Computed values

Crystal; Space group; System; measured; Theory; Remark; Result
intermetallic Hf2Ga; I4/mcm; -; volume = 19.74 Å³/atom (diffraction); DFT (r2SCAN); -; volume per atom 19.6 Å³ per atom
lithium iron fluoride (LiFeF3); Cmc21; -; -; hybrid DFT (HSE06); -; calculated E_gap 3.95 eV
intermetallic TiV5; C2/m; (31-2) facet; -; DFT (PBEsol); -; electron work function 3.84 eV
strontium calcium oxide (Sr5CaO6); C2/m; -; -; diffusion Monte Carlo on cohesion (with LDA's fixed nodes, against r2SCAN); -; cohesive energy correction ΔE_coh from diffusion quantum Monte Carlo -0.04 eV per atom
calcium yttrium selenide (CaY2Se4); P2/m; -; -; hybrid DFT (HSE06); -; calculated E_gap 1.98 eV
titanium tantalum silicide (Ti2TaSi2); P4/mbm; (201) facet; -; DFT (r2SCAN); -; electron work function 4.46 eV
hexagonal ZrO; P-62m; -; -; DFT (r2SCAN); -; "crystal density 6.92 g/cm³; ΔE vs. competing phases -42 meV per atom; cohesive energy of the solid 7.17 eV per atom; density of states at the Fermi level 0.02 per eV per atom"
magnesium tungsten nitride (Mg3WN4); Pmn21; -; -; hybrid DFT (HSE06); -; "calculated smallest direct band-gap energy Eg,dir 4.98 eV; calculated electronic band gap Eg with SOC included 4.81 eV"
TiVH4; R-3m; -; -; derived from the RPA on formation and cohesion (on r2SCAN's orbitals); -; RPA-calculated energy of formation per atom of hydrogen -0.44 eV
CdAl4Sb4S; I-4; (312) facet; -; r2SCAN+rVV10; may be polar; specific surface energy 0.74 J/m2
CuAlTeS; I212121; -; -; DFT (r2SCAN); -; formation enthalpy -0.63 eV per atom
Y6Ni2Rh; Immm; -; -; DFT (r2SCAN); -; volume per atom 23.9 Å³ per atom
palladium telluride (Pd2Te3); R-3m; -; -; hybrid DFT (HSE06); -; calculated E_gap 0.00 eV
Sr2Si5N8; Pmn21; -; -; diffusion Monte Carlo on cohesion (with LDA's fixed nodes); -; DMC atomization energy per atom 5.71 eV per atom
rock-salt ScS; -; -; formation enthalpy = -413 kJ/mol (NaCl type, 298 K); DFT (r2SCAN); -; formation enthalpy -2.11 eV per atom
palladium indium silicide (Pd4InSi); Pnma; (102) facet; -; DFT (PBEsol); -; specific surface energy 1.51 J/m2
TiGeF6; Fm-3m; -; -; hybrid DFT (HSE06); -; calculated E_gap 4.10 eV
Na2SnAs2S6; P-3; -; -; hybrid DFT (HSE06); -; calculated smallest direct band-gap energy Eg,dir 2.21 eV
rubidium lithium molybdenum oxide (RbLiMoO4); P63; (21-30) facet; -; DFT (r2SCAN); -; specific surface energy 0.37 J/m2
cubic BAs; F-43m; -; -; r2SCAN+rVV10; -; formation enthalpy -0.12 eV per atom
Ba2HCl2F; P4/nmm; -; -; AFQMC on cohesion (against r2SCAN); -; change in cohesive energy on going from DFT to auxiliary-field QMC -0.05 eV per atom
VO2(B); C2/m; -; VO2 (monoclinic, P21/c): formation enthalpy = -713.8 kJ/mol (298 K); r2SCANh; -; formation enthalpy -2.70 eV per atom
MgAl10O16; R3m; -; -; the RPA on formation and cohesion (on r2SCAN's orbitals); -; "E_coh (RPA) 6.06 eV per atom; formation energy in the random phase approximation -3.36 eV per atom"
Ti6GaC4; Cmcm; -; -; DFT (r2SCAN); -; calculated E_gap 0.00 eV